| Compound | Space group | System | observed | Method | Calculated E_gap [eV] |
|---|---|---|---|---|---|
| SiSn2GeO8 | Cmm2 | - | - | LDA+U | 1.19 |
| SrTiO3 | P4mm | - | SrTiO3 (Pm-3m): band gap 3.2 eV (powder, photoelectrochemical photocurrent spectrum) | GW (G0W0 from PBE) | 3.33 |
| Sr2HfSnO6 | P4/mmm | - | - | HSE06@PBE | 4.47 |
| rutile MgF2 | - | - | band gap 12.4 eV (reflectance) | PBEsol+D3 | 6.96 |
| Mo3ReS4Se4 | P-6m2 | +1% biaxial strain in the (0001) plane | - | PBE+D3(BJ) | 0.00 |
| V5B2Si T2 phase | - | +2% uniaxial strain along [110] | - | vdW-DF-cx | 0.00 |
| ordered Mg0.5Hg0.5Cl2 | P-4m2 | - | - | B3LYP | 3.97 |
| wurtz-stannite AgCd2GaS4 | - | - | optical gap 2.15 eV (orthorhombic, 300 K) | r2SCAN | 1.56 |
| Au3CuSn4 | C2/m | +2% biaxial strain in the (001) plane, other dimensions held | - | r2SCAN | 0.00 |
| ZnAl2Se4 | - | isolated sheet, on the lattice of ZnAl2S4 | - | WC | 0.00 |
| HfTi2SiO8 | Pmmm | - | - | B3LYP | 3.14 |
| ZnTe | P6422 | +1.5% biaxial strain in the (0001) plane | unstrained ZnTe (F-43m): band gap 2.39 eV (2 K) | WC | 0.15 |